CuCo in P-3m1 was studied in PBE, where its unscreened plasma frequency along c equals 5.835 eV, its direction-averaged ρλ equals 8.043 10⁻¹⁶ Ω m², its ab-plane ρ × λ equals 7.171 10⁻¹⁶ Ω m² and its c-axis resistivity–mean free path product equals 10.63 10⁻¹⁶ Ω m².
Within PW91, TiRuO3 in R3c (at 7.5 GPa) is found to have an orientationally averaged effective hole mass (harmonic average) of 0.758 m_0.
Within PBE, PbZnSSe in R3m is found to have a volume of 27.4 A^3/atom.
Within PBE, NiCo3B2 in Fmm2 (+0.75% uniaxial strain along [010]) is found to have a net spin moment of 0.45 μB per atom.
Within SevenNet-l3i5+D3(BJ) (machine-learned potential), ordered Cd0.2Zn0.8S in R3m is found to have a frequency of the lowest Γ-point optical mode (negative values denote imaginary frequencies) of 35.97 cm^-1.
PdCoSi2 in P21 was studied in PET-OMat-S (machine-learned potential), where its volume equals 12.6 A^3/atom.
ordered Ge1.5Si1.5N4 in Pm (-1% biaxial strain in the (100) plane) was studied in LDA (remark: doubtful), where its orientationally averaged effective hole mass (harmonic average) equals 1.545 m_0.
TiNi4SiO8 in F-43m (on the lattice of Ni4TiGeO8) was studied in HSE06, where its max. atomic spin moment ms equals 1.700 Bohr magnetons.
Within PBE, a sheet of WMoS4 (+0.5% biaxial strain in its plane) is found to have an electron affinity χ of 4.20 eV.
Within PBEsol, ZnHgMgS3 in P3m1 (-1.6% biaxial strain in the (0001) plane) is found to have a perpendicular strain ε⊥ along the (0001) normal of 1.322 %.
W2Mo in I4/mmm was studied in PBEsol, where its ab-plane ρ × λ equals 7.389 10⁻¹⁶ Ω m² and its c-axis resistivity–mean free path product equals 7.242 10⁻¹⁶ Ω m².
Within r2SCAN, Nb2Al2Pb3BaO12 in I4mm is found to have a theoretical band gap of 1.40 eV.
CoIrSi4 in R-3m was studied in PBE, where its electronic density of states near the Fermi level (within about 0.2 eV) equals 0.364 states/eV per atom.
palladium silicide in P-62m (+1.2% uniaxial strain along [1-100]) was studied in PBEsol, where its electronic density of states near the Fermi level (within about 0.2 eV) equals 0.205 states/eV per atom, its energy relative to the unstrained structure equals 0.698 meV/atom and its uniaxial stress (tension positive) equals 1.284 GPa.
ordered Hg0.5Zn0.5S in R3m was studied in PBE+D3(BJ), where its volume equals 22.7 A^3/atom.
AlIn2As2Sb in Imm2 was studied in r2SCAN, where its first-shell Al bond distance (max.) equals 2.655 Å.
ordered Sn0.5Ge0.5O2 in Cmmm was studied in HSE06@PBE, where its theoretical band gap equals 2.43 eV.
When unstrained CoSbS (Pmn21) is measured, the volume is 17.15 Å³/atom (diffraction). Within PBE, cobalt antimony sulfide in P213 (-1% uniaxial strain along [001]) is found to have a volume of 16.5 A^3/atom.
AuZn in P63/mmc was studied in PBEsol, where its lattice parameter a equals 3.938 Å, its lattice constant c equals 5.379 Å, its theoretical density equals 12.06 g/cm^3, its mean nearest-neighbour distance equals 2.642 Å and its shortest distance between gold and a neighbouring atom equals 2.642 Å.
Experimentally, YNbO4 (C2/c) has a volume of 12.36 Å³/atom (diffraction). yttrium niobate in P-4m2 was studied in MACE-MPA-0 (machine-learned potential), where its volume equals 11.8 A^3/atom.
Within PBEsol, ReTiCa2O6 in Fm-3m is found to have a theoretical density of 5.907 g/cm^3, a mean nearest-neighbour distance of 2.091 Å, a lattice parameter a of 7.727 Å and a Ca-site bond length averaged over the 12 nearest neighbours of 2.732 Å.
Within PET-OMat-S (machine-learned potential), RhW in Pm-3m is found to have a volume of 15.4 A^3/atom.
alpha-tin in Fd-3m was studied in LDA+SOC, where its electronic density of states near the Fermi level (within about 0.2 eV) equals 0.073 states/eV per atom.
Experimentally, WSSe (alloy, P63/mmc) has an optical gap of 1.77 eV (1 layer, micro-photoluminescence peak). WSSe in Pm was studied in PBE+D3(BJ), where its theoretical Eg (direct) equals 1.158 eV.
Within PBE, L12 Pt3Pb in Pm-3m is found to have an electronic density of states near the Fermi level (within about 0.2 eV) of 0.277 states/eV per atom.
Within PBE+U, Cs4Mg3CoF12 in R-3m is found to have an enthalpy of formation of -3.28 eV/atom.
Within PBEsol, Al3Ag2Co in P3m1 (spins ferromagnetic) is found to have a volume of 15.0 A^3/atom.
ZnSnTe2 in R-3m was studied in PBEsol, where its lattice parameter a equals 4.198 Å, its lattice constant c equals 20.82 Å, its theoretical density equals 6.888 g/cm^3 and its mean nearest-neighbour distance equals 2.929 Å.
Within r2SCAN, SnHf2SiO8 in Pm is found to have a lattice parameter a of 4.625 Å, a cell length b of 3.104 Å, a lattice constant c of 9.331 Å, a theoretical density of 7.835 g/cm^3, a mean nearest-neighbour distance of 1.944 Å and a ∠(a, c) of the conventional cell of 91.21 °.
Within PBE, Lu3Mn3Ga2Si in P-6 (no spin) is found to have an electronic density of states near the Fermi level (within about 0.4 eV) of 1.188 states/eV per atom.
Al7CuRu8 in I4/mmm (+1% biaxial strain in the (001) plane) was studied in PET-OMat-S (machine-learned potential), where its volume equals 13.6 A^3/atom.
A sheet of In3GaSe3S (-2.4% biaxial strain in its plane) was studied in HSE06@PBE, where its theoretical Eg (direct) equals 2.789 eV.